Computed values

HSE06 hybrid DFT run on HgCuAgGeS₄ (I-4) finished: computed Eg^dir = 1.31 eV, computed Eg^SOC = 1.31 eV
r2SCAN+U run on V₃CaO₈ (C2/m) finished: computed Eg^dir = 1.10 eV
HSE06 hybrid DFT run on hexagonal perovskite Nb₄Ba₅O₁₅ finished: computed Eg^dir = 4.26 eV, density ρ = 6.28 g/cm³, E_compound − E_competing phases = -21 meV atom⁻¹; vs measured: smallest direct gap 3.9 eV (powder, diffuse reflectance)
HSE06 hybrid DFT run on RhSrTeO₆ (P312) finished: computed Eg^dir = 1.81 eV
r2SCAN+U run on UCrRbO₆ (P2₁/c) finished: computed Eg^dir = 1.88 eV, computed Eg^SOC = 1.64 eV
HSE06 hybrid DFT run on K2ZrGe2O7 (C2/c) finished: computed Eg^dir = 5.97 eV
HSE06 hybrid DFT run on WSn₂O₅ (P2₁/c) finished: computed Eg^dir = 3.00 eV
HSE06 hybrid DFT run on Sn₄SrO₉ (P321) finished: computed Eg^dir = 3.54 eV
HSE06 hybrid DFT run on Ti₃GeO₇ (P2₁/m) finished: computed Eg^dir = 3.25 eV, computed Eg^SOC = 3.01 eV
HSE06 hybrid DFT run on SnAuHgCuTe₃S (Cm) finished: computed Eg^dir = 0.47 eV
HSE06 hybrid DFT run on BiLiBr₄ (C2/m) finished: computed Eg^dir = 3.24 eV
r2SCAN meta-GGA run on WSr₃O₆ (P2₁/c) finished: computed Eg^dir = 3.68 eV
HSE06 hybrid DFT run on NbV3O8 (Cmmm) finished: computed Eg^dir = 1.59 eV, density ρ = 5.02 g/cm³, E_compound − E_competing phases = 36 meV atom⁻¹
HSE06 hybrid DFT run on tetragonal TaYBa₂O₆ finished: computed Eg^dir = 5.11 eV, density ρ = 7.09 g/cm³, E_compound − E_competing phases = -64 meV atom⁻¹; vs measured: TaYBa2O6 (Fm-3m): band gap 4.6 eV (powder, diffuse reflectance)
HSE06 hybrid DFT run on CuBe2AlTe4 (I-42m) finished: computed Eg^dir = 2.45 eV
HSE06 hybrid DFT run on AlIn₃O₆ (Ia-3) finished: computed Eg^dir = 3.23 eV
HSE06 hybrid DFT run on Zn₃TeSe₂ (Cc) finished: computed Eg^dir = 2.20 eV
HSE06 hybrid DFT run on NbBi₃O₇ (C222₁) finished: computed Eg^dir = 3.16 eV, computed Eg^SOC = 2.84 eV
HSE06 hybrid DFT run on Li4GaF7 (P-1) finished: computed Eg^dir = 8.88 eV
HSE06 hybrid DFT run on Bi₂O₆S (C2/c) finished: computed Eg^dir = 4.32 eV
HSE06 hybrid DFT run on Ga₂SrTe₄ (Cccm) finished: computed Eg^dir = 1.24 eV; vs measured: Ga2SrTe4 (I4/mcm): band gap 0.93 eV (powder, 295 K, diffuse reflectance)
r2SCAN meta-GGA run on Sr4Ti5Si4O22 (C2/m) finished: computed Eg^dir = 2.42 eV
HSE06 hybrid DFT run on Sc₂CS (R-3m) finished: computed Eg^dir = 1.12 eV
HSE06 hybrid DFT run on SnCdTl₂Te₄ (I-42m) finished: computed Eg^dir = 0.91 eV